| crystal | symmetry | case | theory | remark | result | measured |
|---|---|---|---|---|---|---|
| yttrium orthoniobate (YNbO4) | P2/c, no. 13 | - | PW91 | doubtful: it includes the strain energy of another functional's geometry | ΔHf -3.19 eV/atom | - |
| TaPbSe2 | P-6m2, no. 187 | - | r2SCAN | doubtful | near-Fermi-level density of states (DOS, window half-width ≈ 0.4 eV) 0.367 states/eV per atom | - |
| titanium monosilicide (TiSi) | - | (001)-oriented slab, thickness ≈ 10 Å, Al substituted for the outermost Si | LDA | doubtful | electron work function 4.41 eV | - |
| In2GaAs3 | P3m1, no. 156 | (11-20) face, 4.3 Å thick film | PBE | - | E_vac − E_VBM 5.16 eV | - |
| Ti2VN3 | I4/mmm, no. 139 | (001) face, 18.8 Å thick film | LDA | - | near-Fermi-level density of states (DOS, window half-width ≈ 0.2 eV) 0.538 states/eV per atom | - |
| strontium hafnium oxide (SrHfO3) | Pnma, no. 62 | Ta-on-Hf substitution, 25% Ta-doped | PBEsol | doubtful | net spin magnetic moment per cell 0.250 Bohr magnetons; largest atomic spin magnetic moment 0.066 Bohr magnetons | - |
| Hf2CN | P-3m1, no. 164 | neutral antisite N on the C sublattice, 36-atom simulation cell | r2SCAN | - | average nearest-neighbor outward relaxation at the defect site 0.007 Å; maximum atomic displacement in the host lattice 0.036 Å | - |
| Ga3AsSb2 | P3m1, no. 156 | - | PBE | - | volume 28.0 Å^3/atom | - |
| Ta5NbN6 | Cm | - | PBEsol | - | a 10.36 Å; b 5.793 Å; unit cell dimension c 5.182 Å | - |
| Bi2Te2Se | R3m, no. 160 | two-dimensional (2D) nanosheet, 2 layers thick | PBE+D3(BJ) | doubtful | E_vac − E_VBM 4.80 eV | - |
| TaV | Pm-3m, no. 221 | - | PET-OMat-S (machine-learned potential) | - | enthalpy of mixing ΔH_mix with respect to pure Im-3m vanadium and Im-3m tantalum 32.16 meV per atom | - |
| Ba2ZrTaO6 | Fm-3m, no. 225 | - | MACE-MPA-0 (machine-learned potential) | - | Debye temperature ΘD from the average sound velocity 435.8 K | - |
| GeSi5N8 | Pm, no. 6 | C-on-N substitution (site 1 of 8), 1 out of 16 | PBEsol+D3(BJ) | - | net spin magnetic moment per cell 1 Bohr magnetons; largest atomic spin magnetic moment 0.672 Bohr magnetons | - |
| TaVO4 | Cmmm, no. 65 | (100) face, 13.1 Å thick film | vdW-DF | - | net magnetic moment μ 0.31 μ_B/atom | - |
| zirconium titanate (ZrTiO4) | P2_1, no. 4 | (001) face, 15.4 Å thick film | r2SCAN | - | surface energy γ 2.50 J/m² | - |
| Li2Pt | P6/mmm, no. 191 | (11-20) face, 6.3 Å thick film | r2SCAN | - | electron work function 3.71 eV | - |
| CsAuBr3 perovskite | I4/mmm | - | PBE | - | volume 37.2 Å^3/atom | - |
| HfZrNbS6 | P3m1, no. 156 | neutral antisite Zr on the Nb sublattice, 36-atom simulation cell | PBE+D3(BJ) | - | near-Fermi-level density of states (DOS, window half-width ≈ 0.4 eV) 0.232 states/eV per atom | - |
| RuRhAl2 | Pm, no. 6 | neutral Rh-site vacancy (site 1 of 3), 24-atom simulation cell | SCAN | doubtful | near-Fermi-level density of states (DOS, window half-width ≈ 0.4 eV) 0.332 states/eV per atom | - |
| SnPbO2 | P4/nmm, no. 129 | two-dimensional (2D) nanosheet, 1-layer | HSE06@PBE | doubtful | E_vac − E_VBM 5.00 eV | - |
| 1T-TaSe2 | P-3m1 | sheet, 2 layers | PBE+D3(BJ) | - | avg. NN distance rNN 2.595 Å; thickness d from the bottommost to the topmost atom 9.527 Å; average interlayer spacing 6.172 Å | - |
| PbSnBr4 | C2/m, no. 12 | - | LDA | doubtful: it includes the strain energy of another functional's geometry | ΔHf -1.06 eV/atom | - |
| wurtzite ZnSe | P63mc | - | PBEsol | - | volume 22.3 Å^3/atom | volume 22.39 Å³/atom (diffraction) |
| Ta3NbC4 | Cmmm, no. 65 | neutral Ta-site vacancy (site 1 of 2), 32-atom simulation cell | PBE | - | average nearest-neighbor outward relaxation at the defect site 0.034 Å; maximum atomic displacement in the host lattice 0.086 Å | - |